PbCdI4 (space group No. 10) by PBE0 => calculated band gap Eg 3.44 eV
C54 titanium disilicide, at 12 GPa by WC => calculated band gap Eg 0.00 eV [observed: TiSi2 (Fddd) at ambient pressure: band gap 0 eV (a metal, no gap)]
γ′-AlNi3, on the lattice of MnNi3 by DFT (PBE) => calculated band gap Eg 0.00 eV [observed: unstrained AlNi3 (Cu3Au type, Pm-3m): band gap 0 eV (a metal, no gap)]
GaAlCO (space group No. 156), +3.6% uniaxial strain along [0001], other dimensions held by PBE+D3(BJ) => calculated band gap Eg 0.00 eV
Cs2NaInI6 (space group No. 123), at 1.5 GPa by HSE06 hybrid DFT (remark: doubtful: the step to a band edge, which was taken from another method's bands, may not hold here) => calculated band gap Eg 0.39 eV
NbWSe2Te2 (space group P3m1), +3.6% uniaxial strain along [1-100] by DFT-LDA => calculated band gap Eg 0.00 eV
Re2MoO9 (space group P4/mmm), -2% uniaxial strain along [110] by DFT (PBE) => calculated band gap Eg 0.00 eV
zincblende indium nitride, -1% biaxial strain in the (001) plane by HSEsol => calculated band gap Eg 0.47 eV [observed: unstrained InN (zincblende, F-43m): band gap 0.61 eV (direct)]
Sc2Ag5Al (space group No. 166), -2% uniaxial strain along [11-20] by RPBE => calculated band gap Eg 0.00 eV
GeInSbTe4, 2D slab by HSE06@PBE => calculated band gap Eg 0.43 eV
B2NP (space group No. 25) by GW (G0W0 from PBEsol) => calculated band gap Eg 2.11 eV
GaAlO3 (space group No. 146) by HSE06@PBE => calculated band gap Eg 5.70 eV [observed: GaAlO3 (alloy, R-3c): band gap 6.45 eV (film, XPS energy-loss onset)]